Cd6S4SeTe in P3m1, No. 156 | SevenNet-0 (machine-learned potential) | ΔEf -0.6 eV per atom
NbMo in Pm-3m | r2SCAN | ΔEf -0.1 eV per atom
vacancy-ordered double perovskite Cs2WCl6 in Fm-3m | PBE | ΔEf -1.4 eV per atom [lab value: formation enthalpy = -1446 kJ/mol (298 K, combustion calorimetry)]
Sn3Ge3N8 in Pm | LDA (remark: doubtful: it includes the strain energy of another functional's geometry) | ΔEf -0.1 eV per atom
Ga2YKSb2 in Pmm2, No. 25 | SevenNet-l3i5 (machine-learned potential) (remark: doubtful: it relaxed to a cell whose proportions differ from the given one's by over 8%) | ΔEf -0.4 eV per atom
GaAuO2 in P4mm, No. 99 | LDA (remark: doubtful: it includes the strain energy of another functional's geometry) | ΔEf -0.6 eV per atom
AlGa3N2P2 in P3m1, No. 156 | PBE+D3(BJ) | ΔEf -0.4 eV per atom
NbWCN in P-6m2, No. 187 | r2SCAN (remark: doubtful: it includes the strain energy of another functional's geometry) | ΔEf -0.4 eV per atom
NbAlO4 in P-4m2, No. 115 | WC (remark: doubtful: it includes the strain energy of another functional's geometry) | ΔEf -2.7 eV per atom
InSb3Se6, isolated sheet | PET-OMAD-S (machine-learned potential) | ΔEf -0.3 eV per atom
Hf2SrBaO6 in Amm2, No. 38 | PW91 (remark: doubtful: it includes the strain energy of another functional's geometry) | ΔEf -3.5 eV per atom
WTaN2 in Pmm2, No. 25 | PET-OMat-S (machine-learned potential) | ΔEf -0.7 eV per atom
Zn2CdMgTe4 in P-4m2, No. 115 | r2SCAN | ΔEf -0.7 eV per atom
NbCuP2 in R-3m, No. 166 | PBEsol | ΔEf -0.2 eV per atom
Zn3SSeTe in Imm2, No. 44 | PBE (remark: doubtful: it includes the strain energy of another functional's geometry) | ΔEf -0.6 eV per atom
Zr4HfO10 in I4/m, No. 87 | SevenNet-0 (machine-learned potential) | ΔEf -3.3 eV per atom
Ga2NCl in Pmn21, No. 31 | PET-OMat-S (machine-learned potential) (remark: doubtful: it includes the strain energy of another functional's geometry) | ΔEf -0.4 eV per atom
Sb2Ga2PAs3 in Cm, No. 8 | PBE (remark: doubtful: it includes the strain energy of another functional's geometry) | ΔEf -0.1 eV per atom
AgHf2 in I4/mmm, No. 139 | LDA | ΔEf -0.1 eV per atom
NbTi4CrN6 in P-3m1, No. 164 | LDA (remark: doubtful: it includes the strain energy of another functional's geometry) | ΔEf -2.0 eV per atom
Ti3WSi2Ge2 in Pm, No. 6 | r2SCAN | ΔEf -0.3 eV per atom
Al2LuLaO6 in R32, No. 155 | AM05 (remark: doubtful: it includes the strain energy of another functional's geometry) | ΔEf -3.3 eV per atom
Fe2BiScO6 in R3, No. 146 | PBEsol | ΔEf -1.8 eV per atom
MnCdTe2 in R3m, No. 160 | r2SCAN (remark: not the ground state; doubtful: it includes the strain energy of another functional's geometry) | ΔEf -0.6 eV per atom
BiLi2PO6 in R3, No. 146 | PBE (remark: doubtful: it includes the strain energy of another functional's geometry) | ΔEf -1.5 eV per atom
Pb3Se2Te in C2/c, No. 15 | MACE-MPA-0 (machine-learned potential) | ΔEf -0.5 eV per atom
GeBiSbSe4 in I-4m2, No. 119 | r2SCAN (remark: doubtful: it includes the strain energy of another functional's geometry) | ΔEf -0.2 eV per atom
PdPtFe2 in Pmmm, No. 47 | r2SCAN (remark: doubtful: it includes the strain energy of another functional's geometry) | ΔEf -0.2 eV per atom
TaNiAgO4 in P4322, No. 95 | PBE+U | ΔEf -1.9 eV per atom
Pb3Mg2As3 in P4mm, No. 99 | MACE-MPA-0 (machine-learned potential) | ΔEf 0.0 eV per atom
Cs2NaLaCl6 in P4/mmm | r2SCAN | ΔEf -2.4 eV per atom [lab value: Cs2NaLaCl6 (ideal cryolite (elpasolite), cubic, Fm-3m): formation enthalpy = -2391 kJ/mol (single crystal, 298 K, solution calorimetry with thermochemical cycle)]
Pt3PO4F3 in R3, No. 146 | PBEsol (remark: doubtful: it includes the strain energy of another functional's geometry) | ΔEf -0.9 eV per atom